DFT results

With DFT (r2SCAN), we obtain for B1 PbTe a m.p. of 1233 K. As measured, it has a melting point of 917 °C (altaite).

Calculations on AlBN2 in P-3m1 with optB86b-vdW yield a calculated smallest direct gap of 2.018 eV.

With SCAN, we obtain for WTiO4 in I-4m2 (+1% biaxial strain in the (001) plane) a calculated band gap of 0.00 eV.

With DFT-PBE, we obtain for Ca4PVS8 in C2/m a mean atomic volume of 21.6 Å³ per atom.

With DFT-PBE, we obtain for Pb2SnHfO6 in R3m a calculated smallest direct gap of 3.000 eV.

Calculations on ordered MnPS1.5Se1.5 in R3 (+1% biaxial strain in the (0001) plane) with vdW-DF-cx yield a largest single-site spin moment (m_max) of 4.317 μ_B. When unstrained MnPS1.5Se1.5 (alloy, layered rhombohedral, MnPSe3 type, R-3) is measured, the ordered moment is 4.37 μB (for Mn, 15 K, neutron magnetic PDF).

Calculations on BeHg3Zn2S6 in Cm with DFT-PBEsol yield a mean atomic volume of 21.3 Å³ per atom.

With DFT (LDA), we obtain for fcc Ir in Fm-3m an elastic modulus C44 of 295.2 GPa, a ν_VRH of 0.249, a longitudinal acoustic velocity (polycrystalline average) of 5.591 km s⁻¹, a shear sound speed (polycrystalline) of 3.231 km s⁻¹ and a Debye temperature Θ_D from the average sound velocity of 445.3 K. Experiment gives it a C44 of 270 GPa (0 K), a Poisson's ratio of 0.26 (fcc, 293 K), a longitudinal speed of sound of 5.416 km/s (cubic, 0 K), a transverse speed of sound of 3042 m/s (polycrystal, 293 K) and a Debye temperature of 420 K (calorimetric, fit of specific heat).

With DFT-PBEsol, we obtain for ordered Ba0.5Sr0.5HfO3 in P4/mmm a bulk modulus B_0 of 174 GPa.

Calculations on Sn5C7Si4 in P3m1 with rSCAN yield a mean atomic volume of 15.3 Å³ per atom.

Calculations on SrAg2ZrSn2 in R3m (-0.8% biaxial strain in the (0001) plane) with TPSS yield a DOS near E_F (about ±0.2 eV) of 0.210 states/eV per atom.

With DFT-PBE, we obtain for rock-salt InN in Fm-3m a DOS near E_F (about ±0.2 eV) of 0.026 states/eV per atom, a G_H of 96.37 GPa, a VRH Young's modulus of 239.3 GPa, a ν_VRH of 0.242, a longitudinal acoustic velocity (polycrystalline average) of 5.946 km s⁻¹ and a shear sound speed (polycrystalline) of 3.470 km s⁻¹.

Calculations on t-HfO2 with MACE-MPA-0+D3(BJ) (machine-learned potential) yield an elastic modulus C44 of 11.10 GPa and a ν_VRH of 0.360. When HfO2 (phase not stated) is measured, the Poisson's ratio is 0.2.

Calculations on YAl3N4 in R-3m with MACE-MPA-0 (machine-learned potential) yield an E_f of -1.17 eV per atom.

With PBE+U, we obtain for NaTlMnO2 in P21/c an E_f of -1.42 eV per atom.

With DFT-PBEsol, we obtain for Co3Ni3Cd2N2 in Pmmm (+4.5% uniaxial strain along [100], other dimensions held) an average distance from each atom to its closest neighbor of 2.072 Å, a shortest center-to-vertex distance in the N coordination polyhedron of 1.895 Å and a longest N–X distance (X = first-shell neighbor) of 1.949 Å.

With DFT-PBE, we obtain for a 2D slab of ZnSn2O3 an a of 5.509 Å, a b of 16.62 Å, an average distance from each atom to its closest neighbor of 2.136 Å and a thickness d from the bottommost to the topmost atom of 2.309 Å.

Calculations on ZrNb2H4 in I41/a with DFT-PBE yield a DOS near E_F (about ±0.4 eV) of 0.444 states/eV per atom.

With DFT-PBE, we obtain for R8 Ge (-2.25% biaxial strain in the (11-20) plane, other dimensions held) a DOS near E_F (about ±0.2 eV) of 0.123 states/eV per atom.

Calculations on Sn5Ge7Si4 in P3m1 with rSCAN yield an E_f of 0.13 eV per atom.

With rigid-ion Morse (force field), we obtain for MgCoO2 in Pmc21 (remark: not the ground state) a G_H of 31.41 GPa and a VRH Young's modulus of 86.51 GPa.

With PET-OMAD-S+D3(BJ) (machine-learned potential), we obtain for In3P2As in Imm2 a G_H of 29.05 GPa, a VRH Young's modulus of 75.94 GPa, a ν_VRH of 0.307, a hardness (Vickers, empirical estimate) of 4.387 GPa, a longitudinal acoustic velocity (polycrystalline average) of 4.473 km s⁻¹ and a shear sound speed (polycrystalline) of 2.360 km s⁻¹.

Calculations on LaAlO3 in Imma (at 4.5 GPa) with DFT-PBEsol yield an a of 5.300 Å, a b of 7.484 Å, a unit-cell edge length c of 5.322 Å, a ρ of 6.729 g/cm³, an average distance from each atom to its closest neighbor of 1.997 Å and a shortest center-to-vertex distance in the Al coordination polyhedron of 1.883 Å. Experiment gives LaAlO3 (rhombohedral perovskite, R-3c) at ambient pressure a density of 6.51 g/cm³.

With DFT-PBE, we obtain for Ta2V3Si3 in Ibam a mean atomic volume of 14.3 Å³ per atom.

With DFT-PBEsol, we obtain for hexagonal La2O3 in P-3m1 (-0.75% biaxial strain in the (10-10) plane) (remark: doubtful) an orientationally averaged effective hole mass (harmonic average) of 1.445 m₀.

Calculations on MgGeO3 ilmenite with DFT-PBEsol yield a ρ of 4.914 g/cm³, an average distance from each atom to its closest neighbor of 1.903 Å, an a of 4.963 Å, a unit-cell edge length c of 13.77 Å and an avg. NN distance at the Mg site (6 neighbors) of 2.102 Å. In the lab, MgGeO3 (R-3) shows a density of 4.97 g/cm³ (ilmenite) and a = 4.937, c = 13.741 Å (298 K, X-ray powder diffraction).

With DFT (LDA), we obtain for CuBrCl in Imm2 (remark: doubtful) an E_f of -0.55 eV per atom.

Calculations on KGaSe2 in I-42d (+2.4% biaxial strain in the (001) plane, other dimensions held) with DFT (r2SCAN) yield an average distance from each atom to its closest neighbor of 2.672 Å, a shortest center-to-vertex distance in the Ga coordination polyhedron of 2.440 Å and a longest Ga–X distance (X = first-shell neighbor) of 2.440 Å.

Calculations on NaTl-type LiGa with DFT-PBEsol yield a ρ of 4.386 g/cm³, an average distance from each atom to its closest neighbor of 2.662 Å, an a of 6.147 Å and an avg. NN distance at the Ga site (8 neighbors) of 2.662 Å. When it is measured, a = 6.195 Å.

Calculations on InB3As4 in P-43m with DFT (r2SCAN) yield a ρ of 5.409 g/cm³, an average distance from each atom to its closest neighbor of 2.206 Å, an a of 5.158 Å and an avg. NN distance at the B site (4 neighbors) of 2.173 Å.

Calculations on ordered GaTe0.5Se0.5 in R3m (-0.75% biaxial strain in the (0001) plane) with HSE06@PBE yield a calculated smallest direct gap of 0.970 eV. Measurements on GaTe0.5Se0.5 (alloy, monoclinic, C2/m) find a band gap of 1.8 eV (nanostructure, photoluminescence).

Calculations on Cd3SeTe2 in P-3m1 (at 1 GPa) with DFT (LDA) yield a DOS near E_F (about ±0.2 eV) of 0.372 states/eV per atom.